Calculations on Mg6SSe5 (Cm) with PET-OMat-S (machine-learned potential) yield a cell volume per atom of 26.3 Å³/atom.
Calculations on YLaCF (R-3m) (superlattice with 4/4 periodicity) with PET-MAD-S 1.6 (machine-learned potential) yield a cell volume per atom of 18.1 Å³/atom.
Calculations on IrRu (P4/nmm) (superlattice with 2/2 periodicity) with MACE-MPA-0 (machine-learned potential) yield a cell volume per atom of 14.2 Å³/atom.
With Stillinger-Weber (force field), we obtain for Zn2SeTe (P3m1) a cell volume per atom of 25.6 Å³/atom.
With PBEsol, we obtain for KLaHf2O6 (Pmm2) a cell volume per atom of 13.6 Å³/atom.
Calculations on Zn4TeSeS2 (Cm) (superlattice with 1/1 periodicity) with SevenNet-l3i5 (machine-learned potential) yield a cell volume per atom of 23.4 Å³/atom.
With PBEsol, we obtain for BaSrHfZrO6 (R-3m) (2 + 2 superlattice) a cell volume per atom of 14.2 Å³/atom.
Calculations on hexagonal zinc telluride (P6_3mc) with PBE yield a cell volume per atom of 29.5 Å³/atom. In the lab, it shows a volume of 27.59 Å³/atom (diffraction).